* BaCdSb$_2$ (space group I4/mmm): r2SCAN+rVV10 average volume per atom 31.8 Å^3/atom
* Cd(SeCN)$_2$ (space group C2/m): r2SCAN average volume per atom 21.8 Å^3/atom
* Ca2NiFeO6 (space group R-3): r2SCAN+U average volume per atom 10.4 Å^3/atom
* TiP$_2$S$_6$ (space group Fdd2): r2SCAN average volume per atom 26.4 Å^3/atom [experiment: volume = 24.13 Å³/atom (diffraction)]
* TlNi$_2$RhS$_4$ (space group Fmm2): PBEsol average volume per atom 22.1 Å^3/atom
* CuAl$_4$Sb$_3$Te$_2$ (space group I$\bar{4}$m2): r2SCAN average volume per atom 28.6 Å^3/atom
* NiHfS$_2$Br$_2$ (space group R$\bar{3}$m): HSE06+D3 average volume per atom 22.3 Å^3/atom
* Ba$_2$PCl (space group R$\bar{3}$m): r2SCAN+rVV10 average volume per atom 34.8 Å^3/atom [experiment: volume = 35.15 Å³/atom (diffraction)]
* γ-CuI (space group F-43m): r2SCAN+rVV10 average volume per atom 26.7 Å^3/atom [experiment: volume = 29.08 Å³/atom (diffraction)]
* ScNb4C5 (space group I4/m): r2SCAN average volume per atom 11.4 Å^3/atom
* Cs$_2$Hg$_3$Se$_4$ (space group C222): r2SCAN+rVV10 average volume per atom 31.8 Å^3/atom
* Na$_3$PO$_4$ (space group I$\bar{4}$2m): r2SCAN+rVV10 average volume per atom 13.3 Å^3/atom
* NdCdOBr$_3$ (space group P$\bar{3}$m1): r2SCAN average volume per atom 27.2 Å^3/atom
* Hg$_2$SiSBr$_3$ (space group P$\bar{1}$): r2SCAN+rVV10 average volume per atom 29.3 Å^3/atom
* BaAu$_2$In$_2$ (space group Pnma): r2SCAN average volume per atom 26.3 Å^3/atom [experiment: volume = 25.51 Å³/atom (293 K, diffraction)]
* Ra3Ga3NbSi2O14 (space group P1): r2SCAN average volume per atom 14.9 Å^3/atom
* Mg2Ru(CN)6 (space group P-31m): r2SCAN+rVV10 average volume per atom 13.7 Å^3/atom
* Na$_2$LiI$_3$Br$_2$ (space group C2/m): r2SCAN+rVV10 average volume per atom 30.9 Å^3/atom
* Li$_2$GeO$_3$ (space group C2/c): PBE0 average volume per atom 8.4 Å^3/atom [experiment: Li2GeO3 (Cmc21): volume = 10.66 Å³/atom (diffraction)]
* CaSiAsBr3 (space group P3m1): r2SCAN+D3 average volume per atom 28.6 Å^3/atom
* LiTiCoSi (space group F$\bar{4}$3m): r2SCAN+rVV10 average volume per atom 11.5 Å^3/atom
* TiGeO$_4$ (space group I$\bar{4}$m2): r2SCAN average volume per atom 11.1 Å^3/atom
* Li$_2$CaGeO$_4$ (space group I$\bar{4}$2m): PBEsol average volume per atom 10.8 Å^3/atom [experiment: volume = 10.89 Å³/atom (diffraction)]
* BaZnAsH (space group P$\bar{3}$m1): HSE06+D3 average volume per atom 19.8 Å^3/atom
* Rb2LuInF6 (space group R-3): r2SCAN+rVV10 average volume per atom 19.6 Å^3/atom
* Ba2Sb3 (space group Immm): r2SCAN+rVV10 average volume per atom 35.7 Å^3/atom
* C40 TaSi2 (space group P6222): r2SCAN average volume per atom 14.4 Å^3/atom [experiment: volume = 14.47 Å³/atom (diffraction)]
* alpha-iodic acid (HIO$_3$): r2SCAN+D4 average volume per atom 12.6 Å^3/atom [experiment: volume = 12.29 Å³/atom (diffraction)]
* KCu$_3$Te$_2$ (space group P$\bar{1}$): r2SCAN average volume per atom 23.4 Å^3/atom [experiment: KCu3Te2 (C2/m): volume = 23.66 Å³/atom (diffraction)]
* Na$_2$MgSnTe$_4$ (space group I$\bar{4}$): r2SCAN+rVV10 average volume per atom 36.0 Å^3/atom
* CaAuSb (space group F-43m): r2SCAN+rVV10 average volume per atom 25.4 Å^3/atom [experiment: CaAuSb (P63/mmc): volume = 23.85 Å³/atom (diffraction)]
* Li$_4$BaP$_2$ (space group R$\bar{3}$m): r2SCAN average volume per atom 19.2 Å^3/atom